1T-PdSe<sub>2</sub> was studied in vdW-DF2, where its Debye temperature from elastic wave velocities equals 190.7 K.

MgAl<sub>2</sub>Se<sub>2</sub>S<sub>2</sub> (space group C2) was studied in DFT (r2SCAN), where its Debye temperature from elastic wave velocities equals 315.1 K.

Sr<sub>2</sub>Cu<sub>2</sub>GaGe<sub>3</sub> (space group Amm2) was studied in DFT (PBEsol), where its Debye temperature from elastic wave velocities equals 309.6 K.

Within PET-OMat-S (machine-learned potential), Mg3CdO4 (space group Cmmm) is found to have a Debye temperature from elastic wave velocities of 627.5 K.

Within DFT (PBEsol), CoNi<sub>2</sub>Al<sub>8</sub> (space group P-1) (on the lattice of CoNi2Sn8) is found to have a Debye temperature from elastic wave velocities of 258.8 K.

Within DFT (r2SCAN), Li<sub>2</sub>TlAsI<sub>6</sub> (space group R-3) is found to have a Debye temperature from elastic wave velocities of 124.4 K.

BaSi<sub>4</sub>O<sub>9</sub> (space group C2) was studied in DFT (PBEsol), where its Debye temperature from elastic wave velocities equals 548.8 K.

Within DFT-LDA, CdMgSeTe (space group R3m) is found to have a Debye temperature from elastic wave velocities of 182.4 K.

La<sub>4</sub>RhCu<sub>3</sub> (space group Pmm2) was studied in hybrid DFT (HSE06), where its Debye temperature from elastic wave velocities equals 162.1 K.

Within DFT (PBEsol), LuCoAl<sub>2</sub> (space group Cmcm) is found to have a Debye temperature from elastic wave velocities of 356.0 K.

Within optPBE-vdW, Cd<sub>2</sub>InSbO<sub>6</sub> (space group R3) is found to have a Debye temperature from elastic wave velocities of 410.9 K.

Within DFT (r2SCAN), Al<sub>7</sub>AsSb<sub>6</sub> (space group I-4m2) is found to have a Debye temperature from elastic wave velocities of 309.3 K.

Within DFT (r2SCAN), Pb<sub>4</sub>Cd<sub>2</sub>Se<sub>5</sub>Te (space group P-3m1) is found to have a Debye temperature from elastic wave velocities of 196.9 K.

Within DFT (PBEsol), Ba<sub>3</sub>GeAlSn<sub>2</sub> (space group Imm2) is found to have a Debye temperature from elastic wave velocities of 201.8 K.

Be<sub>2</sub>Hg<sub>2</sub>ZnTe<sub>5</sub> (space group I-4m2) was studied in DFT (PBEsol), where its Debye temperature from elastic wave velocities equals 199.9 K.

orthorhombic CaTiO<sub>3</sub> was studied in DFT (r2SCAN), where its Debye temperature from elastic wave velocities equals 781.4 K. In the lab, it shows a Debye temperature of 750 K (perovskite, from elastic constants, from room-temperature mean sound velocity).

MnRhCoAl (space group F-43m) was studied in DFT (PBEsol), where its Debye temperature from elastic wave velocities equals 514.0 K.

Within DFT (r2SCAN), LaAu (space group Pnma) is found to have a Debye temperature from elastic wave velocities of 149.4 K.

Within DFT (PBEsol), MgNi<sub>2</sub>Al (space group P4/mmm) is found to have a Debye temperature from elastic wave velocities of 443.1 K.

Within DFT (PBEsol), NbB4 (space group Immm) is found to have a Debye temperature from elastic wave velocities of 1003 K.

CaLaAuSSe2 (space group Cmcm) was studied in DFT (r2SCAN), where its Debye temperature from elastic wave velocities equals 197.5 K.

TiVCr (space group Imma) (on the lattice of TiTaCr) was studied in DFT (r2SCAN), where its Debye temperature from elastic wave velocities equals 362.2 K.

TiCo (space group Pnma) was studied in DFT (r2SCAN), where its Debye temperature from elastic wave velocities equals 372.1 K. In experiments on TiCo (Pm-3m), the Debye temperature is 400 K (from elastic constants, quoted from Siethoff).

Within DFT (PBEsol), PbGe4O9 (space group C2) is found to have a Debye temperature from elastic wave velocities of 388.5 K.

Within DFT (PBEsol), PtS<sub>2</sub> (space group Pnnm) is found to have a Debye temperature from elastic wave velocities of 235.1 K.

Within DFT (PBEsol), Ca<sub>2</sub>Al<sub>2</sub>SiGeO<sub>8</sub>F<sub>2</sub> (space group C2) is found to have a Debye temperature from elastic wave velocities of 632.4 K.

Within DFT (r2SCAN), Zr<sub>3</sub>GeN (space group Cmcm) is found to have a Debye temperature from elastic wave velocities of 478.9 K.

Within DFT (r2SCAN), L10 VRh is found to have a Debye temperature from elastic wave velocities of 451.1 K.

Within DFT (r2SCAN), Rh<sub>6</sub>Cu<sub>3</sub>AlIn<sub>2</sub> (space group C2/m) is found to have a Debye temperature from elastic wave velocities of 352.1 K.

Within DFT (PBEsol), Hf<sub>2</sub>BAs (space group Cmcm) is found to have a Debye temperature from elastic wave velocities of 387.4 K.

Within DFT (PBEsol), Mg<sub>3</sub>S<sub>2</sub>Te (space group P6<sub>3</sub>mc) is found to have a Debye temperature from elastic wave velocities of 256.5 K.

K2GaH5 (space group P4/mmm) was studied in DFT (PBEsol), where its Debye temperature from elastic wave velocities equals 358.5 K.